Compound & Symmetry & Case & lab value & Theory & Result \\
\hline
LiMgSn & F4̄3m, cubic & - & - & DFT (r2SCAN) & rigidity modulus 8 GPa; Young's modulus E 22 GPa \\
Ca₂Ge₇O₁₆ & P4̄b2, tetragonal & Caᵢ center & - & the study of a defect (r²SCAN, against HSE06's band edges, with one trapped carrier's self-interaction removed) & defect formation energy E_f (EF at midgap, most favorable chemical potentials) -0.96 eV; midgap interstitial formation energy E_form relative to the elemental phase -5.60 eV \\
ilmenite-type TiSnO₃(0001) slab & R3̄, rhombohedral & - & - & r²SCAN+rVV10 & E_vac − E_VBM 4.9 eV \\
Ba3La4O9 & R3 & Sr on La's site & - & r²SCAN, against HSE06's band edges & donor ionization energy ΔED from the conduction band edge 3.44 eV; defect acceptor level above the valence band edge 0.93 eV; depth of the defect's deepest level from the nearer band edge 0.93 eV; photon energy ħω_max at the maximum of the defect emission band 2.64 eV; classical capture barrier 1.62 eV \\
Cu₂GeTeS₂ & Imm2, orthorhombic & vanadium on the Cu site & - & r²SCAN, against HSE06's band edges & photon energy ħω_max at the maximum of the defect emission band 0.74 eV; classical capture barrier 1.19 eV \\
K₄HgAs₂ & R3̄m, rhombohedral & - & volume 37.93 Å³/atom (diffraction) & HSE06+D3 & atomic volume 36 Å³ per atom \\
CaMn₂O₄ & Pbcm, orthorhombic & - & ordered moment 3.6 μB (orthorhombic, for Mn, 4.2 K) & r²SCAN+U & highest magnetic moment on any atom 3.30 μ_B; spontaneous magnetization 0.00 T; energetic preference for ferromagnetism over the lowest-lying alternative ordering -33 meV per magnetic atom \\
NiSn(BO₃)₂ & R3̄, rhombohedral & - & - & r²SCAN+U+rVV10 & atomic volume 9 Å³ per atom \\